Ca2CdP2 (space group Cmc2_1)
functional: a calculation of effective masses (r2SCAN on HSE06's structure, without spin-orbit coupling)
minimum directional electron effective mass: 0.20 m_e
m*_e along the heaviest axis: 1.31 m_e
electron DOS mass: 0.78 m_e
vertical energy gap from the conduction band edge to the next band up: 1.01 eV
smallest splitting between the lowest and next conduction bands near the conduction band minimum: 0.00 eV
direction-averaged hole mass: 0.51 m_e

Sr2ZnZrO5 (space group Ima2)
functional: HSE
calculated E_g (direct): 4.53 eV

Fe8Ir3Al (space group Imm2)
functional: r²SCAN
net spin moment: 2.1 Bohr magnetons per atom

M-yttrium orthotantalate (space group C2/c)
functional: r²SCAN
formation energy: -3.6 eV/atom
experimental value: formation enthalpy = -2067 kJ/mol, or -3.571 eV/atom (powder, 298 K, oxide melt solution calorimetry)

Fe2OCl4 (space group Cmc21), transition: Néel
functional: r2SCAN+U+rVV10 fit to orders, mean field
T_N^MF (total-energy mapping): 1114 K

AlSi4C4N (space group R3m)
functional: r2SCANh
net spin moment: 0.0 Bohr magnetons per atom

CsSb(PO4)2 (space group P-3)
functional: r2SCAN+rVV10
incompressibility: 36 GPa

K4CdP2 (space group R-3m)
functional: HSE
calculated E_g (direct): 1.56 eV